Computed values

compound; symmetry; system; method; remark; result; expt.
Ta2CuAl; Pmmm; -; PW91; doubtful: it includes the strain energy of another functional's geometry; enthalpy of formation -0.07 eV per atom; -
CdPbS₂; P4/mmm; -; DFT (PBEsol); -; volume 22.8 Å³/atom; -
CdIn2Se2Te2; C2; +1.5% uniaxial strain along [100]; DFT (PBE); -; calculated bandgap 0.77 eV; -
safflorite (As₂Co); Pnnm; under uniaxial strain of -1% in the [100] direction; DFT (PBE); -; volume 15.7 Å³/atom; unstrained As2Co (P21/c): volume = 15.42 Å³/atom (diffraction)
AuCl₂Li; Amm2; -; DFT (PBE); doubtful: it includes the strain energy of another functional's geometry; enthalpy of formation -0.78 eV per atom; -
C₂PbSiY₆; P4/mmm; -; DFT-LDA; -; "density ρ 6.105 g/cm3; mean NN distance 2.569 Å; a 4.759 Å; c-axis length 9.521 Å; average distance from the Si site to its 12 nearest neighbors 3.321 Å"; -
Pb3CdSn2S6; Cmmm; +1.5% biaxial strain in the (100) plane; MACE-MPA-0 (machine-learned potential); -; volume 26.1 Å³/atom; -
TaP; P-6m2; +2.4% biaxial strain in the (0001) plane; DFT-LDA; -; "density of electronic states g(E) within roughly 0.2 eV on either side of the Fermi level 0.184 states/eV per atom; average Fermi velocity 3.927 10⁵ m/s; ΔE vs. the undeformed cell 17.29 meV atom⁻¹; average in-plane stress (tensile positive) 7.377 GPa"; -
BaO₆SnTi₂; Pmm2; -; DFT (PBE); doubtful: it includes the strain energy of another functional's geometry; enthalpy of formation -2.66 eV per atom; -
Hg₂Pr; P6/mmm; -; CHGNet 0.3.0 (machine-learned potential); "not the ground state; without LO-TO splitting"; highest phonon wavenumber at q = 0 (without LO–TO splitting) 95 cm⁻¹; -
Ge2As2Te5; P3m1; -; rVV10; -; enthalpy of formation -0.04 eV per atom; -
YScInN3; I4mm; -; SevenNet-0+D3(BJ) (machine-learned potential); -; volume 12.9 Å³/atom; -
InGaS2; I4/mcm; started as I4/mcm; PET-OMAD-S (machine-learned potential); doubtful: it includes the strain energy of another functional's geometry; ΔE relative to P6̄m2 23.05 meV atom⁻¹; -
GaAlAsSb; P3m1; -; SevenNet-0+D3(BJ) (machine-learned potential); without LO-TO splitting; highest phonon wavenumber at q = 0 (without LO–TO splitting) 311 cm⁻¹; -
Al₄As₃P; R3m; cell parameters taken from Ga₄PAs₃; DFT (PBEsol); -; orientationally averaged effective hole mass (harmonic average) 0.269 m0; -
Ga2TeSe; P-6m2; at 1 GPa; HSE06@PBE; -; calculated minimum direct band gap 0.696 eV; GaTe0.5Se0.5 (alloy, monoclinic, C2/m): band gap = 1.8 eV (nanostructure, photoluminescence)
CoAg; Pm-3m; -; DFT-LDA; -; net spin moment 0.81 μ_B/atom; -
Ti; P6/mmm; -; r2SCAN meta-GGA; doubtful: the average over energy may be far from the value at the Fermi level itself, and can even change the other way; density of electronic states g(E) within roughly 0.2 eV on either side of the Fermi level 0.837 states/eV per atom; -
rutile O₂Ti; -; 4.5 GPa; GFN1-xTB (tight binding); -; enthalpy relative to the Fd3̄m phase -451.1 meV atom⁻¹; -
beta-quartz O₂Si; -; under uniaxial strain of -0.75% in the [11̄00] direction; BKS (force field); -; volume 13.8 Å³/atom; unstrained O2Si (P6222): volume = 13.23 Å³/atom (diffraction)
HfZr2TiSe8; Amm2; -; DFT (PBE); -; "density ρ 4.859 g/cm3; mean NN distance 2.576 Å; a 3.746 Å; cell length b 10.57 Å; c-axis length 17.96 Å; average distance from the Se site to its 2 nearest neighbors 2.613 Å"; -
Sc2O3; R-3c; -1% uniaxial strain along [0001]; DFT (PBEsol); -; static dielectric constant 20.1; unstrained Sc2O3 (Ia-3): static permittivity = 14
Se₄WZr; -; freestanding sheet; DFT (PBE); doubtful; density of electronic states g(E) within roughly 0.2 eV on either side of the Fermi level 0.552 states/eV per atom; -
Cu₃PS₂Se₂; C2; shear strain of +2.25% between the [100] and [010] directions; DFT (PBEsol); -; "ΔE vs. the undeformed cell 1.340 meV atom⁻¹; shear stress 1.042 GPa"; -